Calculated properties

Calculations on GaIrBa₂ (No. 160) with r2SCAN+rVV10 yield a mass per unit volume of 6.15 g/cc, a formation energy with respect to competing phases of -10 meV/atom, an atomization energy per atom of 4.20 eV per atom and a total DOS at the Fermi energy of 0.92 per eV per atom. Calculations on chalcopyrite silver aluminium telluride with HSEsol yield a cell volume per atom of 29.8 Å^3/atom. Experiment gives it a volume of 29.31 Å³/atom (diffraction). With HSE06, we obtain for GaBeCuSe₃ (No. 122) a computed Eg^dir of 2.21 eV. Calculations on Ga₃CuSc₂ (No. 25) with r2SCAN yield an intermediate principal plasma energy normalized to the largest of 0.74, a flat-surface solar absorptance of 45 %, a visible light transmittance of a film 200 nm thick of 0.00 %, a Q_LSP (−ε′/ε″) at 555 nm of 0.00, a power reflection coefficient at 555 nm of 50 % and a polarised reflectance contrast ΔR at 555 nm of 8 points. Calculations on half-Heusler SnPdTi (temperature: 300) with Boltzmann equation in PBEsol yield a PBEsol-BTE ⟨κ_lat⟩ at 300 K of 15.87 W/(m·K), a lowest directional κL at 300 K from the PBEsol phonon Boltzmann transport equation of 15.87 W/(m·K), a PBEsol-BTE phonon thermal conductivity anisotropy factor (maximum/minimum) at T = 300 K of 1.00, a mean relative phonon linewidth at 300 K (BTE, PBEsol) of 0.63 % and an interband tunnelling share of κ_lat at 300 K (Boltzmann equation, PBEsol functional) of 0.47 %. Calculations on Gd2O3 (R-3) with r2SCAN yield an E_f of -3.69 eV per atom. As measured, Gd2O3 (Ia-3) has a formation enthalpy of -1817.1 kJ/mol (298 K). Calculations on Zn₂Mg₄La (No. 65) with r2SCAN yield an E_f of -0.20 eV per atom. Calculations on Mo₂CuTmO₈ (No. 82) with r2SCAN yield a mass per unit volume of 6.55 g/cc and a formation energy with respect to competing phases of 33 meV/atom.